Crystal & Symmetry & System & Method & Remark & Result & experiment \\
\hline
rocksalt InAs & - & at 2 GPa & GFN1-xTB (tight binding) & - & volume 19 Å³/atom & InAs (F-43m) at ambient pressure: volume 27.79 Å³/atom (diffraction) \\
WMoSSe3 & Pm & - & rev-vdW-DF2 & - & volume 20 Å³/atom & - \\
trigonal MoW$_{4}$TaAs$_{6}$ & P3m1 & -1.6% uniaxial strain along [0001] & r²SCAN & - & lattice constant a 3.083 Å; lattice constant c 25.88 Å; density 11.40 g/cm³; mean distance to the nearest neighbour 2.504 Å; shortest distance from W to its first shell of neighbours 2.497 Å; longest distance from W to its first shell of neighbours 2.522 Å & - \\
cubic Na$_{4}$HF$_{3}$ & Pm$\bar{3}$m & - & B1WC & - & computed smallest direct gap 6.738 eV & - \\
tetragonal CuTbAs$_{2}$ & P4/nmm & +1.5% biaxial strain in the (001) plane, other dimensions held & SevenNet-l3i5 (machine-learned potential) & - & energy relative to the unstrained cell 5.460 meV/atom; mean in-plane stress, positive in tension 2.963 GPa & - \\
tetragonal NiFe$_{3}$Co$_{4}$ & P$\bar{4}$m2 & - & SevenNet-l3i5 (machine-learned potential) & - & bulk modulus 198 GPa & - \\
Fe3Ge & Pm-3m & +1% uniaxial strain along [001] & GGA-PBEsol & - & density of states within about 0.2 eV of the Fermi level 0.772 states/eV per atom; mean Fermi velocity 2.379 10⁵ m/s; spin polarisation near the Fermi level -65.57 %; largest spin moment on one atom 2.128 μB; magnetocrystalline anisotropy (positive for an easy axis) 0.022 meV/atom; magnetocrystalline anisotropy per volume (positive for an easy axis) 0.299 MJ/m³ & unstrained Fe3Ge (Pm-3m): ordered moment 2.2 μB (for Fe, by magnetisation measurements) \\
tetragonal NiPd$_{2}$Fe & I4/mmm & - & PET-OMat-S (machine-learned potential) & - & elastic constant C44 106.6 GPa; Poisson's ratio (Hill average) 0.268; longitudinal speed of sound in a polycrystal 4.851 km/s; transverse speed of sound in a polycrystal 2.733 km/s; elastic Debye temperature 380.3 K & - \\
hexagonal V$_{6}$HfP$_{4}$ & P$\bar{6}$m2 & - & GGA-PBEsol & - & bulk modulus 210 GPa & - \\
rhombohedral TlLaTe$_{2}$ & R$\bar{3}$m & - & LDA & - & volume 35 Å³/atom & - \\
tetragonal Bi$_{2}$FeBa$_{7}$O$_{2}$ & I4/mmm & - & r²SCAN & doubtful & density of states within about 0.4 eV of the Fermi level 0.395 states/eV per atom; spin polarisation near the Fermi level -2.44 % & - \\
rhombohedral CrRbSe$_{2}$ & R$\bar{3}$m & spins up-down-up-down & optPBE-vdW & - & magnetic moment 0.0 μB/atom & - \\
tetragonal Ir$_{4}$Cr & I4/m & - & SevenNet-l3i5 (machine-learned potential) & - & volume 14 Å³/atom & - \\
triclinic C$_{6}$H$_{28}$N$_{6}$S$_{6}$Pb$_{2}$ & P$\bar{1}$ & - & GGA-PBEsol & doubtful & electron effective mass 3.99 m_e & - \\
Cu2MnSiS3Se & Cm & - & r²SCAN & - & mean distance from the Mn site to its 4 nearest neighbours 2.459 Å & - \\
tetragonal AgTa & P4/nmm & - & PET-OMat-S (machine-learned potential) & - & volume 18 Å³/atom & - \\